First-principles data

When AsSe₆IF₆ (#13) is calculated with r2SCAN+rVV10, the shortest As–F bond length is 1.74 Å, the Se–Se nearest-neighbor distance is 2.30 Å and the shortest Se–I bond length is 2.74 Å. When Na3LaSc2Se6 (C2/m) is calculated with r2SCAN+rVV10, the electric field gradient Vzz at La is 4.75 ×10²¹ V/m², the η of the EFG at La is 0.12, the magnitude of the La quadrupole coupling constant is 23.7 MHz, the highest NQR transition frequency for La is 5.07 MHz, the electric field gradient Vzz at Sc is -0.081 ×10²¹ V/m² and the η of the EFG at Sc is 0.08. We ran r2SCAN+rVV10 on Tl₂AgCdBr₅ (#36) and found that its calculated VBM–CBM gap is 2.6 eV. We ran r2SCAN+U on LuVO₃ (#62) and found that its electric field gradient Vzz at Lu is -20.0 ×10²¹ V/m², its η of the EFG at Lu is 0.41, its magnitude of the Lu quadrupole coupling constant is 1690 MHz, its highest NQR transition frequency for Lu is 356 MHz, its electric field gradient Vzz at V is -6.59 ×10²¹ V/m² and its η of the EFG at V is 0.41. We ran r2SCAN+rVV10 on AgGaTe₂ (#115) and found that its shear modulus G is 16.2 GPa, its Young's modulus is 43.7 GPa, its ν is 0.35, its mass density is 5.95 g/cm3, its bulk modulus −V(∂P/∂V) is 49.0 GPa and its universal anisotropy is 0.80. Experiment gives AgGaTe2 (I-42d) a bulk modulus of 41.21 GPa (powder). Experiment gives AgGaTe2 (chalcopyrite, I-42d) a density of 6.05 g/cm³ (X-ray). When CsNaFe9(PO4)6F2 (P-1) is calculated with r2SCAN+U shifted to the HSE06 gap, the long-wavelength refractive index is 1.71, the clamped-ion dielectric permittivity ε(∞) is 2.93, the real part of the complex refractive index at 589 nm is 1.73, the Δn (long-wavelength limit) is 0.013, the Δn(589 nm) is 0.014 and the νd is 49. When Y₃RhO₆ (#148) is calculated with DFT (r2SCAN), the electron DOS mass mde is 7.9 m_0, the conduction-band effective DOS at 300 K is 5.6e+20 cm^-3, the energy difference between the first and second conduction bands is 0.00 eV, the mh* is 6.3 m_0, the valence band DOS mass is 11 m_0 and the 300 K effective density of valence-band states NV is 9.8e+20 cm^-3. We ran r2SCAN+rVV10 on Ga₃AsTeSe₂ (#8) and found that its b-axis electron effective mass is 0.10 m_0, its electron effective mass along the c axis is 0.11 m_0 and its electron effective mass perpendicular to the bc plane is 0.19 m_0. We ran r2SCAN+SOC on TlY(BO3)2 (R-3) and found that its spin splitting ΔEVB is 0.00 meV, its k-linear spin-splitting coefficient of the valence band is 0.00 eV Å, its conduction band spin-splitting energy is 0.00 meV and its spin-splitting coefficient α for conduction electrons is 0.00 eV Å. When TlSnCl3 (R-3) is calculated with r2SCAN+rVV10, the effective mass of conduction electrons within the a–b plane is 1.4 m_0 and the electron effective mass along the c axis is 0.83 m_0. We ran DFT (r2SCAN) on BaPd₅Bi₂ (#71) and found that its N(EF) with SOC is 0.53 per eV per atom. When Zr4Pt (I4/mmm) is calculated with DFT (r2SCAN), the calculated band-gap energy (incl. SOC) is 0.00 eV. When Rh3Zn2Ge (P-3m1) is calculated with DFT (r2SCAN), the electric field gradient Vzz at Zn is 0.02 ×10²¹ V/m², the electric field gradient Vzz at Ge is 0.79 ×10²¹ V/m², the η of the EFG at Ge is 0.00, the magnitude of the Ge quadrupole coupling constant is 3.76 MHz and the highest NQR transition frequency for Ge is 0.627 MHz. When Ni₉Ge₂S₂ (#119) is calculated with DFT (r2SCAN), the L* (CIELAB colour) is 84, the CIELAB a* (+ red, − green) is 0.00, the b* (CIELAB color) is 9 and the C* (CIELAB color) is 9. When LaCu2InSn (P4/nmm) is calculated with DFT (r2SCAN), the electric field gradient Vzz at La is 5.43 ×10²¹ V/m², the η of the EFG at La is 0.00, the magnitude of the La quadrupole coupling constant is 27.0 MHz, the highest NQR transition frequency for La is 5.80 MHz, the electric field gradient Vzz at In is -8.30 ×10²¹ V/m² and the η of the EFG at In is 0.00. We ran DFT (r2SCAN) on Ir₂VGa (#139) and found that its N(EF) with SOC is 0.59 per eV per atom. We ran GW (G0W0@r2SCAN) on MgMnSe₂ (#115) and found that its calculated min. direct gap is 3.90 eV, its calculated band-gap energy (incl. SOC) is 3.79 eV, its quasiparticle weight at the valence band maximum is 0.75 and its quasi-particle pole strength at the conduction band bottom is 0.80. We ran r2SCAN+rVV10 on Cs3Ge2Br3Cl4 (Imm2) and found that its effective mass of holes in the a direction is 0.10 m_0 and its effective mass of holes in the c direction is 0.28 m_0. We ran r2SCAN+rVV10 on CsAuAl₂Br₈ (#148) and found that its ΔE(VB1–VB2) is 0.01 eV. We ran r2SCAN+U on CdNpMoO₆ (#102) and found that its number of electrons in occupied 4d states per Mo atom is 3.6, its VBM-referenced center of mass of the occupied Mo 4d partial DOS is -4.24 eV, its number of electrons in occupied 2p states per O atom is 4.8 and its VBM-referenced center of mass of the occupied O 2p partial DOS is -4.05 eV. When Sr₂Al₂Ge₂P (#12) is calculated with DFT (r2SCAN), the number of electrons in occupied 3p states per Al atom is 2.0, the number of electrons in occupied 4s states per Ge atom is 1.5, the EF-referenced center of mass of the occupied Ge 4s partial DOS is -7.97 eV, the number of electrons in occupied 4p states per Ge atom is 3.4, the EF-referenced center of mass of the occupied Ge 4p partial DOS is -2.10 eV and the number of electrons in occupied 3p states per P atom is 4.5. When CsRbK₂OCl₂ (#107) is calculated with r2SCAN+rVV10, the ΔE(VB1–VB2) is 0.00 eV. When BiInO₄ (#65) is calculated with DFT (r2SCAN), the N(EF) is 0.014 per eV per atom. We ran r2SCAN+U on CuCdF₄ (#140) and found that its calculated min. direct gap is 3.69 eV. We ran DFT (r2SCAN) on Pu₄C₂Cl₅ (#71) and found that its total spin magnetic moment with spin-orbit coupling is 10.51 μB per formula unit. When ordered CaAu₂In₀.₅Ga₁.₅ (#115) is calculated with DFT (r2SCAN), the bulk modulus K is 81 GPa. When D-type Er₂S₃ is calculated with DFT (r2SCAN), the elastic tensor component C46 is 0.0 GPa. When KTcH₂Br₈ (#2) is calculated with r2SCAN+rVV10, the number of electrons in occupied 4p states per Br atom is 5.3 and the VBM-referenced center of mass of the occupied Br 4p partial DOS is -1.85 eV. When Mg9Pd11Ga4 (Cmmm) is calculated with DFT (r2SCAN), the atomic volume is 16 Å³/atom. We ran r2SCAN+U on cubic Ni₃B₇O₁₃Cl and found that its largest sphere-integrated spin magnetic moment is 1.72 Bohr magnetons, its avg. spin splitting (VBM − 1 eV to VBM) is 0.008 eV, its splitting between spin-up and spin-down bands averaged over the bottom 1 eV of empty states is 0.00 eV and its energy change from the most favourable altermagnetic order to the most favourable competing order is 1.1 meV per magnetic atom. We ran DFT (r2SCAN) on Y₃P₂Te (#164) and found that its reflectivity (450 nm) is 32 %, its reflectivity (550 nm) is 25 %, its reflectivity (633 nm) is 24 % and its reflectivity (650 nm) is 23 %. We ran r2SCAN+rVV10 on HfSnBi (P4/nmm) and found that its Sn–Sn nearest-neighbor distance is 2.88 Å, its shortest Hf–Sn bond length is 3.06 Å and its shortest Hf–Bi bond length is 3.07 Å.